| crystal | space group | system | functional | result | experiment |
|---|---|---|---|---|---|
| cadmium arsenide (CdAs₂) | I4₁22 | +1.6% biaxial strain parallel to (100) | HLE17 | computed smallest direct gap 1.107 eV | - |
| Al₅As₅InSb | P3m1 | at 4 GPa | r2SCAN | computed smallest direct gap 1.100 eV | - |
| tungsten oxide (WO₃) | Pbcn | at 4 GPa | PBEsol | computed smallest direct gap 1.524 eV | WO3 (P21/c) at ambient pressure: smallest direct gap 3.5 eV (direct optical gap, photoelectrochemical) |
| PTeYZn | R3̄m | - | HSE06+D3(BJ) | computed smallest direct gap 0.677 eV | - |
| C12H8AgN5O3 | C2 | at 4 GPa | r2SCAN+D3(BJ) | computed smallest direct gap 1.634 eV | - |
| scheelite-type O₄SiZr | - | at 8 GPa | DD-r2SCANH | computed smallest direct gap 7.121 eV; median energy of the optical transitions 12.67 eV | - |
| alpha-N₄Si₃ | - | strained +3.6% in shear between [0001] and [112̄0] | PBEsol | computed smallest direct gap 4.508 eV | unstrained N4Si3 (P31c): optical gap 5.6 eV (powder, diffuse reflectance edge) |
| stannite CdCu₂S₄Sn | I4̄2m | uniaxial strain ∥ [110]: +1%, transverse dimensions constant | SCAN0 | computed smallest direct gap 1.988 eV | unstrained CdCu2S4Sn (I-42m): band gap 1.45 eV |